* Co2 Fe1 Mn1 Ni4 (space group No. 25): optPBE-vdW (remark: doubtful: it includes the strain energy of another functional's geometry) enthalpy of formation -0.05 eV per atom
* Ga2 In3 N5 (space group No. 12): PET-OMAD-S (machine-learned potential) V/N 11.4 Å³/atom
* Hf1 Se2 Sn1 Te2 (space group No. 6): SCAN (remark: doubtful: it includes the strain energy of another functional's geometry) enthalpy of formation -0.67 eV per atom
* InYAl (space group P-62m): PET-MAD-S 1.6 (machine-learned potential) frequency of the lowest Γ-point optical mode (negative values denote imaginary frequencies) 91.03 1/cm
* O7 Si2 Y2 (space group No. 227), +1% uniaxial strain along [110]: PBEsol (remark: doubtful) reciprocal of the direction-averaged inverse hole effective mass 1.464 m0
* Ag1 Te2 Zn1 (space group No. 38): PET-OMAD-S (machine-learned potential) enthalpy of formation -0.11 eV per atom
* Ni1 Sb2 U1 (space group No. 129): BEEF-vdW (remark: not the ground state) net magnetic moment μ 0.51 μB per atom
* Ag1 Cu1 Sn1 Y1 (space group No. 216): r2SCAN density 7.996 g/cc, mean nearest-neighbor separation 2.946 Å, a 6.803 Å, average of the 8 shortest interatomic distances from the Sn site 2.946 Å
* cubic SrNbO<sub>3</sub>, at 15 GPa: r2SCAN V/N 12.3 Å³/atom [measured: SrNbO3 (Pnma) at ambient pressure: volume = 13.07 Å³/atom (diffraction)]
* BaZrN2 (space group I-42d): HSE06 calculated direct band gap 3.172 eV, reciprocal of the direction-averaged inverse hole effective mass 0.810 m0 [measured: BaZrN2 (P4/nmm): smallest direct gap = 1.99 eV (298 K, diffuse reflectance)]
* Cd1 Pb6 Sn1 Te8 (space group No. 10): TPSS (remark: doubtful: it includes the strain energy of another functional's geometry) enthalpy of formation -0.38 eV per atom
* Ga1 In1 O4 Zn1 (space group No. 160), -3% biaxial strain in the (11-20) plane: PBEsol (remark: doubtful) reciprocal of the direction-averaged inverse hole effective mass 1.125 m0
* Ag2NiPbO4 (space group P2/m): BEEF-vdW (remark: not the ground state) average DOS within approximately ±0.2 eV of the Fermi level 0.159 states/eV per atom, spin polarization around the Fermi energy 86.28 %, maximum site-projected spin moment 1.499 μ_B
* Mg2Zn2Se3Te (space group P3m1): BEEF-vdW reciprocal of the direction-averaged inverse hole effective mass 0.465 m0
* Cr1 F6 Hf1 (space group No. 139), spins alternating (110) planes: HSE06 net magnetic moment μ 0.00 μB per atom
* Fe5 Pt2 (space group No. 12): r2SCAN net magnetic moment μ 2.15 μB per atom